DFT results

HSE06 run on MoMg6 (Fm-3m) finished: theoretical E_gap = 0.0 eV
HSE06 run on Mo₄C₃ (R-3m) finished: electronic DOS in a window of about ±0.2 eV centered on the Fermi energy = 0.355 states/eV per atom
PBEsol run on Rh₂CrGe (I4/mmm) finished: largest local magnetic moment (spin contribution) = 2.412 μB
LDA run on Sc₄TeS₂ (Cmcm), biaxially strained by +1.5% in the (010) plane finished: electronic DOS in a window of about ±0.4 eV centered on the Fermi energy = 0.650 states/eV per atom
r2SCAN run on Al₃InAs₄ (Pmmm) (remark: doubtful: it includes the strain energy of another functional's geometry) finished: ΔE vs. I4/mmm order = -9.131 meV/atom
rVV10 run on C₃H₆NSb (C2/c), at a pressure of 2 GPa finished: lowest optical phonon frequency at Γ (imaginary shown as negative) = 35.68 cm⁻¹
r2SCAN run on Sn₈Ir (P-62m) finished: ΔEf = 0.1 eV/atom
BEEF-vdW run on Pt₂S₂SeTe (P2₁/m) finished: R(589 nm) = 54.28 %, 589 nm refractive index = 3.844, optical constant k at λ = 589 nm = 3.189, 193 nm refractive index = 1.841, optical constant k at λ = 193 nm = 1.661
r2SCAN+D3(BJ) run on Bi₂Sr₃Se₆ (R-3m) finished: electron effective mass = 0.29 m_0
HSE06 run on KHgN3O6 (R3) (remark: doubtful: two programs disagree under PBEsol) finished: theoretical E_gap = 2.7 eV
r2SCAN run on URb₂Br₆ (Fm-3m) finished: largest local magnetic moment (spin contribution) = 1.944 μB
PET-OMat-S (machine-learned potential) run on MnNi₂Sb (P4/mmm) finished: V/N = 14 Å^3/atom [experiment: MnNi2Sb (Fm-3m): volume = 13.50 Å³/atom (diffraction)]
RPA@r2SCAN run on SnIrTiLi (F-43m) (remark: doubtful: it includes the strain energy of another functional's geometry) finished: ΔEf = -0.7 eV/atom
PET-OMat-S (machine-learned potential) run on Ni₂Cu₂RhAl (Imm2) finished: K0 = 169 GPa
HSE06 run on CdSiN₂ (I-42d), biaxially strained by +1.2% in the (001) plane finished: V/N = 12 Å^3/atom
PBEsol run on NiFe₂W (P4/mmm), ε_biax = +1.6% in the (001) plane, all other strains zero finished: magnetization M = 0.4 Bohr magnetons per atom
PBEsol run on Ga₅Ba₅Ge (P-6m2) finished: V/N = 29 Å^3/atom
evGW0@r2SCAN run on AuAg₂RbSe₂ (C2/m) finished: theoretical lowest direct bandgap = 3.057 eV
SevenNet-0 (machine-learned potential) run on La₂MgSiSe₆ (R-3) finished: V/N = 26 Å^3/atom
mTASK run on C32H34N2O2S2 (P-1), at 1.5 GPa finished: theoretical E_gap = 0.9 eV
PBEsol run on Mg3Hg3Se4Te2 (P3m1), at 1 GPa finished: V/N = 29 Å^3/atom
mBJ run on MnAgNaTe₂ (Cm) finished: largest local magnetic moment (spin contribution) = 4.172 μB
r2SCAN run on Sn₃CuNd (I4mm) (remark: not the ground state) finished: magnetization M = 0.7 Bohr magnetons per atom
r2SCAN run on AlIr₆Zn₅ (Immm) finished: electronic DOS in a window of about ±0.4 eV centered on the Fermi energy = 0.658 states/eV per atom